DFT results

With MEAM (force field), we obtain for Ti3Pt (space group Pm-3n) (-1% biaxial strain in the (111) plane) (remark: without LO-TO splitting) a top zone-centre optical mode of 375 cm^-1.
With DD-r2SCANH, we obtain for Be₃HgZn₂Te₆ (space group #156) a calculated bandgap energy of 1.75 eV.
Calculations on orthorhombic Cu₂GeSe₃ (space group #44) (+1% biaxial strain in the (010) plane) with r2SCAN+SOC yield a density of states N(E) averaged over approximately EF ± 0.2 eV of 0.142 states/eV per atom.
With HSE06, we obtain for CdLu₂SiO₆ (space group #148) a formation energy of -2.80 eV atom⁻¹.
With LDA, we obtain for antiperovskite Sr3SnO (space group Pm-3m) (remark: without LO-TO splitting) a top zone-centre optical mode of 267 cm^-1.
Calculations on Na2HgBr2Cl2 (space group Cmmm) with r2SCAN yield a highest zone-center phonon frequency of the computed cell of 197.8 cm^-1.
Calculations on Lu₂S₂Se (space group #71) with PBEsol yield a static dielectric constant ε0 of 15.3.
Calculations on MgCd₃ZnTe₅ (space group #160) with SOGGA yield an electron effective mass of 0.09 m₀.
With PBEsol, we obtain for ordered AlP₀.₆₂₅Sb₀.₃₇₅ (space group #6) (+1.5% biaxial strain in the (010) plane) a strain-induced change in total energy of 4.604 meV atom⁻¹ and an average in-plane stress (tensile positive) of 2.095 GPa.
Calculations on Li₂Nb₂Se₃S (space group #156) (-1.5% uniaxial strain along [11-20]) with PET-OMAD-S+D3(BJ) (machine-learned potential) yield an average volume per atom of 16.0 Å³ per atom.
With r2SCAN, we obtain for BaSrMgB₂S₆ (space group #8) (+1% biaxial strain in the (100) plane) a longest B bond length in the first coordination shell of 1.834 angstrom and a (100) out-of-plane strain of -0.647 %.
Calculations on Pb₂CdSeS₂ (space group #15) with LDA (remark: doubtful: it includes the strain energy of another functional's geometry) yield a mixing energy relative to Pb₂CdS₃ and Pb₂CdSe₃ in the Immm structure of 5.026 meV atom⁻¹.
Calculations on W₈Hg (space group #139) (+1.2% uniaxial strain along [001]) with PBEsol yield a lowest zone-center optical phonon frequency (negative if imaginary) of 65.15 cm^-1.
With PBEsol, we obtain for scheelite-type ScVO₄ (space group #88) (-1% biaxial strain in the (110) plane) an average volume per atom of 10.2 Å³ per atom. When unstrained ScVO4 (I41/amd) is measured, the volume is 11.79 Å³/atom (296 K, diffraction).
With BEEF-vdW, we obtain for Al₃VO₄Cl₄ (space group #42) a calculated bandgap energy of 0.66 eV.
Calculations on NbRu₃B (space group #221) with MS2 yield a formation energy of -0.23 eV atom⁻¹.
With optB88-vdW, we obtain for A15 V₃Au a density of states N(E) averaged over approximately EF ± 0.2 eV of 1.780 states/eV per atom.
Calculations on MgScHf (space group #156) with PBEsol yield a lowest zone-center optical phonon frequency (negative if imaginary) of 98.12 cm^-1, a phonon contribution to the basal-plane electrical resistivity at 300 K of 77.12 μΩ-cm, a phonon-induced electrical resistivity in the c direction at 300 K of 125.8 μΩ-cm, an electron-phonon coupling strength λ of 0.484 and a 300 K electron mean free path of 2.639 nm.
With PBEsol, we obtain for CsKNa₂S₂ (space group #99) (remark: without LO-TO splitting) a top zone-centre optical mode of 228 cm^-1.
Calculations on BeZn₄SeTe₄ (space group #44) (+1.5% biaxial strain in the (001) plane) with r2SCAN yield an average volume per atom of 26.5 Å³ per atom.
With PBEsol, we obtain for ZnTa₂O₆ (space group #12) (on the lattice of CdTa2O6) a lowest zone-center optical phonon frequency (negative if imaginary) of -121.5 cm^-1, a direction-averaged optical dielectric constant of 4.546 and a long-wavelength refractive index n∞ averaged over polarisation directions of 2.132.
With PBEsol, we obtain for ZnSe (at 1 GPa) a birefringence n∥ − n⊥ relative to the optic axis of 0.000.
Calculations on BiN2F5 (space group Immm) with rVV10 yield a lowest zone-center optical phonon frequency (negative if imaginary) of 39.02 cm^-1.
With HSE06, we obtain for MgCd₂Sn (space group #123) a K0 of 49 GPa.
With SOGGA11, we obtain for Cd₃HgSTe₃ (space group #156) (-1% uniaxial strain along [11-20]) a strain-induced change in total energy of 0.539 meV atom⁻¹ and an applied uniaxial stress (σ > 0 for tension) of -0.359 GPa.
Calculations on Ca2Pt2Ga (space group Immm) with BEEF-vdW yield a density of states N(E) averaged over approximately EF ± 0.2 eV of 0.446 states/eV per atom.
Calculations on Mg2CoAl3 (space group P63/mmc) with TASK yield a density of states N(E) averaged over approximately EF ± 0.4 eV of 0.467 states/eV per atom.
Calculations on Sc₅AgS₈ (space group #216) with TASK yield an electron effective mass of 0.73 m₀.
Calculations on LiNbOsGe (space group #216) with SCAN yield a harmonic average of the effective mass of holes over crystal directions of 0.445 m₀.
With r2SCAN, we obtain for ScAlO₃ (space group #161) an average volume per atom of 9.8 Å³ per atom. In the lab, ScAlO3 (Pnma) shows a volume of 9.30 Å³/atom (diffraction).
Calculations on Ir2NiCuAl4 (space group Cmmm) with MACE-MPA-0 (machine-learned potential) yield a formation energy of -0.69 eV atom⁻¹.
Calculations on MgAu2Al (space group Fm-3m) with PET-MAD-S 1.6 (machine-learned potential) yield an average volume per atom of 16.6 Å³ per atom.